1. La2Ir3Al in R-3m, #166: DFT-r2SCAN K0 149 GPa
2. TaGeAs in C2/m: DFT-r2SCAN K0 126 GPa
3. Zn3Sn2P4Te in F222, #22: r2SCAN+rVV10 K0 71 GPa
4. Y2Ti2O5S2 in I4/mmm: r2SCAN+rVV10 K0 147 GPa
5. HfSn3O8 in Pmmm, #47: DFT-r2SCAN K0 212 GPa
6. WSe2 in P63mc, #186: r2SCAN+rVV10 K0 52 GPa; vs experimental value: WSe2 (P63/mmc): bulk modulus 72 GPa
7. Au3TaSe4 in P-43m, #215: r2SCAN+rVV10 K0 35 GPa
8. Li3P in Pm-3n, #223: r2SCAN+rVV10 K0 46 GPa; vs experimental value: Li3P (hexagonal Na3As-type, P63/mmc): bulk modulus 30 GPa (powder, 300 K, XRD pressure-volume data)
9. CsAuP in C2/m, #12: DFT-r2SCAN K0 24 GPa
10. MgGe4Se2 in R-3m, #166: r2SCAN+rVV10 K0 66 GPa
11. GdFeNi2Cu2 in Cmmm, #65: DFT-r2SCAN K0 137 GPa
12. RbTlEr4Ta2W4O24 in P-1, #2: DFT-r2SCAN K0 63 GPa
13. DyHS in P-6m2, #187: r2SCAN+rVV10 K0 105 GPa
14. HfGeSi in Cmcm, #63: r2SCAN+rVV10 K0 131 GPa
15. Tl2MgSnTe4 in I-42m, #121: r2SCAN+rVV10 K0 26 GPa
16. TiNbRu4Ga2 in P4/mmm, #123: DFT-PBEsol K0 244 GPa
17. Y4Si12O5 in P-3m1, #164: DFT-r2SCAN K0 111 GPa
18. DyInI3Br in P21/c, #14: r2SCAN+rVV10 K0 13 GPa
19. BaAgCuSiTe4 in P31, #144: DFT-r2SCAN K0 37 GPa
20. Ba4Bi2Cd2O10(O2) in P1, #1: DFT-r2SCAN K0 90 GPa
21. NdAl2C2 in P-3m1, #164: DFT-r2SCAN K0 150 GPa
22. orthorhombic CuTa2O6 in Pmmm: r2SCAN+U K0 194 GPa
23. CaHfO3 in R-3, #148: DFT-r2SCAN K0 142 GPa
24. MgMn4Be10As10 in C2/m, #12: MS2 K0 87 GPa